DFT results

Y₂MnO₄(AsO₄) (space group I4̄m2)
functional: r²SCAN+U
mean atomic volume: 13.1 Å³ per atom

Li3Sr2NbN4 (space group C2/c)
functional: DFT-r2SCAN
mean atomic volume: 14.2 Å³ per atom

Sr₂CrSbO₆ (space group R3̄)
functional: DFT-r2SCAN
mean atomic volume: 12.2 Å³ per atom

SeS (space group C2)
functional: r²SCAN+rVV10
mean atomic volume: 25.8 Å³ per atom

RbKMg₂P₂ (space group P4/nmm)
functional: r²SCAN+rVV10
mean atomic volume: 25.4 Å³ per atom

FeGeO3 (space group P1)
functional: r²SCAN+U
mean atomic volume: 10.2 Å³ per atom
expt.: FeGeO3 (C2/c): volume = 11.36 Å³/atom (diffraction)

Lu₃Y₂P₄ (space group R3̄m)
functional: DFT-PBE
mean atomic volume: 23.3 Å³ per atom

Na2Mg(N3)4 (space group P2/m)
functional: DFT-r2SCAN
mean atomic volume: 14.3 Å³ per atom

AgCrP2S6 (space group P2/c)
functional: DFT-r2SCAN
mean atomic volume: 21.4 Å³ per atom
expt.: volume = 20.25 Å³/atom (293 K, diffraction)

La3Pt2 (space group R-3)
functional: DFT-r2SCAN
mean atomic volume: 28.0 Å³ per atom

ZnAlCrO4 (space group Imma)
functional: r²SCAN+U
mean atomic volume: 9.9 Å³ per atom

Cs2NaGaF6 (space group C2/m)
functional: DFT-r2SCAN
mean atomic volume: 21.1 Å³ per atom

RbMoNS₂ (space group Cmcm)
functional: r²SCAN+rVV10
mean atomic volume: 24.8 Å³ per atom

FeGeAs₂ (space group I4̄2d)
functional: DFT-PBE
mean atomic volume: 22.1 Å³ per atom

NaLiSn₂S₅ (space group C222₁)
functional: DFT-r2SCAN
mean atomic volume: 26.0 Å³ per atom

Pd2SnSb (space group P-6m2)
functional: DFT-r2SCAN
mean atomic volume: 20.3 Å³ per atom

LiSr2AlGe2 (space group P-6m2)
functional: DFT-r2SCAN
mean atomic volume: 25.4 Å³ per atom

TlScTe₂ (space group R3̄m)
functional: r²SCAN+rVV10
mean atomic volume: 31.1 Å³ per atom

NaH₄BO₄ (space group I4₁/a)
functional: r²SCAN+rVV10
mean atomic volume: 7.7 Å³ per atom
expt.: NaH4BO4 (P21/c): volume = 8.88 Å³/atom (diffraction)

Al₂O₂BrCl (space group Pmm2)
functional: DFT-r2SCAN
mean atomic volume: 16.2 Å³ per atom

Ta₄PtBe (space group P4/nbm)
functional: DFT-PBE
mean atomic volume: 16.4 Å³ per atom

zinc-blende CuBr
functional: r²SCANh
mean atomic volume: 22.8 Å³ per atom
expt.: volume = 23.09 Å³/atom (diffraction)

BiCu₂I₅ (space group Cm)
functional: r²SCAN+rVV10
mean atomic volume: 34.5 Å³ per atom

CoMoCl5 (space group P4/n)
functional: r²SCAN+rVV10
mean atomic volume: 22.3 Å³ per atom